Computed values

According to GGA-PBE, GeZrTi2O8 (#44) has a hole effective mass (harmonic mean over directions) of 2.083 m_0. At the revTPSS level, SrCaHfZrO6 (#216) (remark: doubtful: it includes the strain energy of another functional's geometry) shows a ΔE_f of -3.28 eV per atom. At the PET-OMat-S (machine-learned potential) level, LuW6Sn6 (#191) shows a ΔE_f of 0.21 eV per atom. According to PET-MAD-S 1.6+D3(BJ) (machine-learned potential), InGa3Se3S (#156) (ε_[1-100] = +3%, uniaxial) has a frequency of the lowest Γ-point optical mode (negative values denote imaginary frequencies) of 20.10 cm-1. At the PBE+D3(BJ) level, SbAlSe2Te (#160) shows a ΔE_f of -0.37 eV per atom. According to LDA, 2H-SiC (P63mc) (-1.5% uniaxial strain along [11-20]) has a cell volume per atom of 10.0 Å^3/atom. Experiment gives unstrained SiC (P63mc) a volume of 10.34 Å³/atom (diffraction). According to LDA, VTaSi2 (#47) (P = 10 GPa) has a cell volume per atom of 13.2 Å^3/atom. At the PW91 level, Ba2HfPbO6 (#123) shows a calculated energy band gap of 1.58 eV.